Simulation summary

| Compound | Symmetry | System | Functional | net magnetic moment μ [Bohr magnetons per atom] | experiment |
|---|---|---|---|---|---|
| tetrataenite (FeNi) | - | - | RPBE | 1.61 | FeNi (alloy, Fm-3m): saturation moment per atom 1.64 μB (magnetic induction) |
| AgCo7O8 | R-3m | - | DFT (PBE) | 0.03 | - |
| NdSe | Fm-3m | lattice fixed to that of NdTe | PBE+U | 2.00 | - |
| CsCoPO<sub>4</sub> | P2<sub>1</sub> | - | PBE+U | 0.00 | - |
| SrLa2Ni2O7 | I4/mmm | - | r2SCAN meta-GGA | 0.17 | - |
| L12 NiPt3 | Pm-3m | - | SCAN | 0.00 | - |
| AgCrO<sub>2</sub> | C2/m | under biaxial strain of -0.75% in the (010) plane | DFT (PBEsol) | 0.00 | - |
| Cr<sub>3</sub>Fe<sub>3</sub>Ga<sub>2</sub> | Amm2 | - | DFT (PBEsol) | 0.69 | - |
| cubic spinel CuRh<sub>2</sub>O<sub>4</sub> | - | under 9 GPa pressure | DFT (PBEsol) | 0.10 | - |
| Co<sub>3</sub>Ni<sub>3</sub>Cd<sub>2</sub>N<sub>2</sub> | Pmmm | - | HSE06 hybrid DFT | 0.44 | - |
| FeCoB | Ima2 | - | DFT (PBE) | 0.96 | - |
| Na2CoNiF6 | C2 | - | r2SCAN meta-GGA | 0.00 | - |
| MnFe<sub>2</sub>Ni<sub>3</sub> | P4/mmm | - | DFT (PBEsol) | 1.14 | - |
| SrMn<sub>2</sub>O<sub>4</sub> | C2/c | +1.5% axial strain in the [100] direction | DFT (PBE) | 0.00 | - |
| beta-CoAl | - | lattice fixed to that of CoFe | r2SCAN meta-GGA | 0.06 | - |
| CoF<sub>2</sub> | P4<sub>2</sub>/mnm | under biaxial strain of -1.5% in the (001) plane | DFT (PBEsol) | 0.00 | - |